Computed values

When KTaO3 (Pm-3m) is measured, the Poisson's ratio is 0.27 and the Debye temperature is 594 K (cubic perovskite, from elastic constants). PET-OMAD-S (machine-learned potential) predicts that KTO in Pm-3m, no. 221 (started as P4mm) has a ν_H of 0.242, a longitudinal sound velocity v_l (polycrystalline) of 7.081 km s⁻¹, a speed of sound (shear waves, polycrystal) of 4.129 km s⁻¹ and a θ_D from the mean sound velocity of 585.0 K.

HSE predicts that VMoO2 in R-3m has a calculated E_g of 0.00 eV.

PET-OMAD-S (machine-learned potential) predicts that In4As3Sb in R3m, no. 160 (-1.5% biaxial strain in the (0001) plane, other dimensions held) has an E_strain of 5.153 meV atom⁻¹ and an avg. in-plane stress (+ = tension) of -1.910 GPa.

DFT-LDA predicts that BaSrGe4P4 in P2/m, no. 10 has a volume per atom of 21.6 Å3/atom.

PET-OMAD-S (machine-learned potential) predicts that Sr2IrH5 in I4mm, no. 107 (+1.2% uniaxial strain along [001]) (remark: without LO-TO splitting) has a highest-frequency Γ mode without LO–TO splitting of 1923 cm^-1.

HSE predicts that BaSn2S3 in I4/mmm (remark: doubtful: the k-mesh, or the interpolation on it, may be too coarse) has a strong-absorption onset (α = 10 μm⁻¹) of 1.593 eV.

GGA-PBEsol gives AlBNP in Pmc21, no. 26 (remark: without LO-TO splitting) a highest-frequency Γ mode without LO–TO splitting of 888 cm^-1.

Experimentally, BN (F-43m) has a highest zone-centre phonon of 1056 cm⁻¹ (zinc blende (cubic), Raman scattering). non-SCC DFTB (tight binding) gives BN in F-43m (remark: without LO-TO splitting) a highest-frequency Γ mode without LO–TO splitting of 871 cm^-1.

r2SCAN+rVV10 gives Hf3Pt2SSe9 in P3m1, no. 156 a volume per atom of 23.6 Å3/atom.

MACE-MPA-0 (machine-learned potential) gives Zn4Sn2TeSe5 in C2/m a B_0 of 36 GPa.

BLYP gives La6N2Se3S in C2 a DOS near E_F (about ±0.4 eV) of 0.468 states/eV per atom.

WC predicts that LaPd2Al in Pmmn (remark: doubtful) has a DOS near E_F (about ±0.2 eV) of 0.530 states/eV per atom.